Calculated properties

Compound & Symmetry & Case & Theory & Remark & Result & lab value \\
\hline
trigonal ZnCd3Te4 & P3m1 & - & PET-OMAD-S+D3(BJ) (machine-learned potential) & without LO-TO splitting & ω_max(Γ) 191 cm^-1 & - \\
tetragonal Rb4SSe & P4/mmm & - & HSE & - & computed lowest direct bandgap 2.785 eV; isotropic shear modulus μ (Hill approximation) 7.51 GPa; VRH Young's modulus 19.45 GPa; elastic tensor component C11 25.36 GPa; elastic tensor component C12 12.37 GPa; elastic tensor component C13 9.50 GPa & - \\
Rb4ClBr3 & Pm-3m & - & optB88-vdW & - & orientationally averaged effective hole mass (harmonic average) 1.389 m_e & - \\
orthorhombic PdPtSi2 & Pmc21 & on the lattice of CoPtSi2 & AM05 & - & N(E) within ~0.2 eV of E_F 0.252 states/eV per atom & - \\
MgCd2Zn3S6 & P3m1 & - & GGA-PBEsol & - & static k value 9.0 & - \\
rhombohedral LaScIn2O6 & R-3 & -1.6% uniaxial strain along [11-20] & GGA-PBEsol & - & strain energy per atom 2.060 meV per atom; uniaxial normal stress (compression negative) -2.726 GPa & - \\
tetragonal ZrTi3Ge2 & I4mm & - & r²SCAN & - & lowest zone-center optical phonon frequency (negative if imaginary) 117.3 cm^-1 & - \\
rhombohedral Te2Se & R3m & at 1 GPa & rev-vdW-DF2 & - & V/N 29.7 A^3/atom & - \\
tetragonal Cu2HgSnS4 & I-42m & +1% uniaxial strain along [110] & HISS & - & computed bandgap energy 1.33 eV & unstrained Cu2HgSnS4 (I-42m): optical gap = 0.9 eV (at an unstated temperature) \\
LaPtSn & P-6m2 & - & PET-MAD-S 1.6 (machine-learned potential) & - & lowest zone-center optical phonon frequency (negative if imaginary) 50.56 cm^-1 & - \\
cubic Mn2CoGa & F-43m & +3.6% biaxial strain in the (001) plane & r²SCAN & - & net magnetization 2.00 μB per atom & Mn2CoGa (F-43m): net moment = 0.512 μB/atom (at 2 K, by magnetometry, on a single crystal) \\
trigonal GeIn4STe6 & P-3m1 & on the lattice of GeAs4STe6 & rVV10 & - & lowest zone-center optical phonon frequency (negative if imaginary) -66.25 cm^-1 & - \\
CaMg3Rh4N4 & I4/mmm & - & r²SCAN & - & V/N 13.2 A^3/atom & - \\
orthorhombic Cu2CdHfSe2Te2 & Fmm2 & - & GGA-PBEsol & doubtful & static k value 13.7 & - \\
monoclinic BaPbC4N4S4 & C2 & - & WC & doubtful: it includes the strain energy of another functional's geometry & ΔH_mix relative to PbC2N2S2 (C2/c) and BaC2N2S2 (C2/c) 6.176 meV per atom & - \\
tetragonal BaZnGaSi2 & I-4m2 & - & r²SCAN+SOC & - & V/N 21.0 A^3/atom & - \\
InAl3AsBi3 & Amm2 & on the lattice of InAl3AsSb3 & CAM-B3LYP & - & computed bandgap energy 2.66 eV & - \\
tetragonal dicobalt boride (Co2B) & I4/mcm & - & r²SCAN & - & V/N 8.6 A^3/atom & volume = 8.85 Å³/atom (diffraction) \\
monoclinic Cd6S3SeTe2 & C2/m & - & DFT-LDA & - & N(E) within ~0.4 eV of E_F 0.228 states/eV per atom & - \\
tetragonal RhAg2 & I4/mmm & - & r²SCAN & - & ρ_calc 10.99 g cm⁻³; mean NN distance 2.756 angstrom; a-axis lattice constant 2.756 angstrom; lattice parameter c 12.68 angstrom; mean distance d_avg of the 12 nearest atoms from the Ag site 2.845 angstrom & - \\
Sr2AuAs & Fm-3m & - & GGA-PBEsol & - & ν (Hill average) 0.245; isotropic aggregate V_P 3.544 km s⁻¹; S-wave velocity of the polycrystalline material 2.060 km s⁻¹; θ_D^el 228.1 K & - \\
monoclinic Na2MgSnTe4 & P2/m & - & GGA-PBEsol & without LO-TO splitting & ω_max(Γ) 221 cm^-1 & - \\
GeF4 & I-43m & at 1 GPa & rVV10 & - & lowest zone-center optical phonon frequency (negative if imaginary) 155.4 cm^-1 & - \\
hexagonal vanadium(II) selenide (VSe) & P63/mmc & - & GGA-PBEsol & not the ground state & N(E) within ~0.2 eV of E_F 0.964 states/eV per atom; mean carrier speed at the Fermi energy 2.248 10⁵ m/s; degree of spin polarisation around E_F 43.16 %; maximum local spin moment 1.816 μB & - \\
SnN & P-62m & - & HSE & without LO-TO splitting & ω_max(Γ) 427 cm^-1 & - \\
orthorhombic B2NP & Pmn21 & - & r²SCAN+D4 & - & ΔE_f -0.39 eV atom⁻¹ & - \\
orthorhombic HgMg3S2Se2 & Pmm2 & - & HSE & - & computed bandgap energy 2.31 eV & - \\
tetragonal MoRh6Al & P4/mmm & - & GGA-PBEsol & - & elastic tensor component C33 423.2 GPa; elastic tensor component C44 201.3 GPa; ν (Hill average) 0.271; isotropic aggregate V_P 6.466 km s⁻¹; S-wave velocity of the polycrystalline material 3.622 km s⁻¹; θ_D^el 502.3 K & - \\
Rb2MgCdAs2 & P-4m2 & - & MN15-L & - & average electron effective mass 0.11 m_e & - \\
rhombohedral potassium metaniobate & - & - & AM05 & - & V/N 12.9 A^3/atom & KNbO3 (P4mm): volume = 12.98 Å³/atom (diffraction) \\
orthorhombic KLiCu2Br4 & I222 & - & CHGNet 0.3.0 (machine-learned potential) & - & lowest zone-center optical phonon frequency (negative if imaginary) -30.45 cm^-1 & - \\
monoclinic MoSeTe & Pm & - & HSE06+D3(BJ) & - & ΔE_f -0.53 eV atom⁻¹ & - \\